First-principles data

Ir₂Ni (space group No. 164), under uniaxial strain of -1% in the [11-20] direction
functional: DFT-PBEsol
net magnetization: 0.03 Bohr magnetons per atom

A15 iron, ε_biax = +2.4% in the (001) plane
functional: optB86b-vdW
net magnetization: 2.41 Bohr magnetons per atom
experimental value: unstrained Fe (cubic): saturation moment per atom 2.22 μB (low temperature)

GeNi₅ (space group No. 12)
functional: AM05
net magnetization: 0.11 Bohr magnetons per atom

CoCu₄ (space group No. 12)
functional: hybrid DFT (HSE06)
net magnetization: 0.40 Bohr magnetons per atom

TiCu3 (space group Pm-3m)
functional: HISS
net magnetization: 0.65 Bohr magnetons per atom

Al₄FeMn₃ (space group No. 123)
functional: PBEsol+SOC
net magnetization: 0.75 Bohr magnetons per atom

Ba₂CuP₂Zn (space group No. 187)
functional: vdW-DF-cx
net magnetization: 0.00 Bohr magnetons per atom

Gd3As2Bi (space group P-3m1)
functional: rMS-RPBEl
net magnetization: 3.51 Bohr magnetons per atom

MgFe2O3 (space group C2/m)
functional: r2SCAN+rVV10
remark: not the ground state
net magnetization: 0.00 Bohr magnetons per atom

TbSF (space group P4/nmm)
functional: DFT-PBEsol
net magnetization: 2.00 Bohr magnetons per atom

DyIrSi₃ (space group No. 107)
functional: LDA+U
net magnetization: 1.00 Bohr magnetons per atom

NiPd (space group No. 166)
functional: DFT (r2SCAN)
net magnetization: 0.59 Bohr magnetons per atom

GdMn₃Ti₂ (space group No. 123)
functional: DFT (r2SCAN)
remark: not the ground state; doubtful
net magnetization: 2.46 Bohr magnetons per atom

FeAsO₄ (ferric arsenate) (space group No. 109)
functional: PBEsol+SOC
net magnetization: 0.17 Bohr magnetons per atom

F₆NO₂Ru (space group No. 65), 6 GPa
functional: optB88-vdW
net magnetization: 0.30 Bohr magnetons per atom

Br₂H₄O₂V (space group No. 12)
functional: hybrid DFT (HSE06)
remark: not the ground state
net magnetization: 0.33 Bohr magnetons per atom

Fe₃Ga (space group No. 71), under uniaxial strain of +2% in the [010] direction
functional: LDA (VWN)
net magnetization: 1.66 Bohr magnetons per atom

AlMnRh₂ (space group No. 225)
functional: optB88-vdW
net magnetization: 1.02 Bohr magnetons per atom

ClMgO₄Ru (space group No. 12)
functional: rev-vdW-DF2
net magnetization: 0.15 Bohr magnetons per atom

MnPd5 (space group P-62m), +6.75% shear strain between [1-100] and [11-20]
functional: LDA (VWN)
remark: not the ground state
net magnetization: 0.78 Bohr magnetons per atom

CoGaIr₂ (space group No. 123)
functional: hybrid DFT (HSE06)
remark: not the ground state
net magnetization: 0.83 Bohr magnetons per atom

GaMn₄Si₄Zn₃ (space group No. 38)
functional: DFT (LDA)
net magnetization: 0.67 Bohr magnetons per atom

NiPt₂V (space group No. 123)
functional: WC
net magnetization: 0.28 Bohr magnetons per atom

Mn₃Mo₂Si (space group No. 166), fixed Nb₂Mn₃Si cell
functional: r2SCAN+rVV10
net magnetization: 0.96 Bohr magnetons per atom

MnPb₄ (space group No. 229)
functional: DFT (r2SCAN)
net magnetization: 0.80 Bohr magnetons per atom

As₂CaMn₂ (space group No. 164)
functional: SCAN
remark: not the ground state
net magnetization: 1.96 Bohr magnetons per atom

As₂Fe₃ (space group No. 164)
functional: PBEsol+SOC
net magnetization: 0.17 Bohr magnetons per atom

GaMnRh₂ (space group No. 225), +1.5% [001] uniaxial strain, lateral dimensions fixed
functional: hybrid DFT (HSE06)
net magnetization: 1.20 Bohr magnetons per atom

InNTiY₂ (space group No. 123), fixed Y₂HfInN cell
functional: hybrid DFT (HSE06)
net magnetization: 0.35 Bohr magnetons per atom

Cl₆InNa₂Rh (space group No. 146), fixed Na₂LiRhCl₆ cell
functional: optB88-vdW
net magnetization: 0.20 Bohr magnetons per atom

PtNi5 (space group P-6m2), +1.5% biaxial strain in the (0001) plane, other dimensions held
functional: HSEsol
net magnetization: 0.96 Bohr magnetons per atom

tetragonal SRO (space group No. 140), ε_biax = +1% in the (110) plane
functional: hybrid DFT (HSE06)
net magnetization: 0.40 Bohr magnetons per atom
experimental value: unstrained SrRuO3 (orthorhombic perovskite, Pnma): saturation moment per atom 0.32 μB (single crystal, magnetization)